Calculated properties

At the hybrid DFT (HSE06) level, Mn2Al3In (Fmmm) (remark: doubtful) shows a ΔHf of 0.1 eV atom⁻¹. According to DFT (r2SCAN), Ba2SrPbTeS3 (Pm) has a maximum phonon frequency at Γ (simulation cell) of 216.0 cm⁻¹ and a ΔE_mix vs. P2/m Ba₂SrPbTe₄ and P2/m Ba₂SrPbS₄ of 26.77 meV atom⁻¹. At the DFT-PBEsol level, Zr5MoN6 (P-6m2) shows a density of states N(E) averaged over approximately EF ± 0.4 eV of 0.412 states/eV per atom. According to MS2, monoclinic Y₂CoRh₂Ge (C2/m) (remark: doubtful: it includes the strain energy of another functional's geometry) has a ΔE_mix vs. R3̄m Y₂Rh₃Ge and R3̄m Y₂Co₃Ge of -1.361 meV atom⁻¹. At the DFT-PBEsol level, tetragonal BaHfN₂ (I4̄2d) shows a B0 of 90 GPa. According to MACE-MPA-0 (machine-learned potential), monoclinic YAgTe₂ (P2/m) has a G_Hill of 15.09 GPa, a Hill Young's modulus EH of 38.57 GPa, a Poisson's ratio from the Hill-averaged bulk and shear moduli of 0.278, a longitudinal acoustic velocity (polycrystalline average) of 2.898 km s⁻¹, a polycrystalline transverse sound velocity of 1.607 km s⁻¹ and a Debye temperature from elastic constants of 167.7 K. At the PET-OMat-S (machine-learned potential) level, Y4SeS5 (P-1) shows a polycrystalline transverse sound velocity of 2.852 km s⁻¹ and a Debye temperature from elastic constants of 315.8 K. According to r2SCAN+rVV10, cubic diamond (C) has an average κL at 300 K of 2376 W/m-K and an isotropic average of the lattice thermal conductivity tensor at 300 K in the absence of isotopic disorder of 3389 W/m-K. Experimentally, it has a thermal conductivity of 2000 W/(m K) (diamond, type I). According to hybrid DFT (HSE06), tetragonal Li₂In (I4/mmm) has a calculated band gap of 0.0 eV. According to HSEsol, monoclinic BaTiS₃ (C2/m) has a calculated band gap of 0.3 eV. When BaTiS3 (quasi-1D hexagonal, P63cm) is measured, the band gap is 0.35 eV (polarised infrared transmission). According to DFT (LDA), chalcopyrite CuTlSe₂ (remark: without LO-TO splitting) has a highest Γ-point phonon frequency of 226 cm⁻¹. At the DFT-PBEsol level, tetragonal Al₆MoWCo₄ (I4/mmm) shows a frequency of the lowest Γ-point optical mode (negative values denote imaginary frequencies) of 104.8 cm⁻¹.